crystal; symmetry; case; expt.; method; remark; result
Zn3AsCl3; Pm; -; -; r²SCAN; -; E_f -0.96 eV atom⁻¹
CsGeSbI6; P312, trigonal; -; -; optB88-vdW; "doubtful: it relaxed to a cell whose proportions differ from the given one's by over 8%; without LO-TO splitting"; highest phonon wavenumber at q = 0 (without LO–TO splitting) 156 cm-1
LaPt3Al2; P6/mmm; -; -; PBEsol; -; "unit cell dimension a 5.594 Å; c-axis length 3.954 Å; density ρ 12.06 g/cm^3; mean nearest-neighbour distance 2.665 Å"
InGa2BAs4; R3m; -; -; PBEsol; without LO-TO splitting; highest phonon wavenumber at q = 0 (without LO–TO splitting) 613 cm-1
Ge3Si2C; P3m1, trigonal; +0.5% biaxial strain in the (10-10) plane; -; SevenNet-0 (machine-learned potential); -; cell volume per atom 18.1 Å^3/atom
ordered In0.75Ga0.25Se0.5S0.5; R3m, rhombohedral; +2% biaxial strain in the (0001) plane; -; r2SCAN+D3(BJ); -; strain perpendicular to the (0001) plane -1.438 %
ordered ThNBr0.75Cl0.25; I4mm, tetragonal; -; -; r²SCAN; -; static k value 21.6
beta-Ga2Se3; Cc, monoclinic; +1.6% biaxial strain in the (001) plane, other dimensions held; "unstrained Ga2Se3 (F-43m): refractive index = 2.7 (Wemple-DiDomenico fit to the index from reflectance below the gap); unstrained Ga2Se3 (phase not stated): electronic permittivity = 8.9"; r²SCAN; -; "lowest ω_opt(Γ) (< 0 if imaginary) 55.27 cm-1; one-third of the trace of the high-frequency dielectric tensor 6.810; zero-frequency electronic refractive index (directional average) 2.610"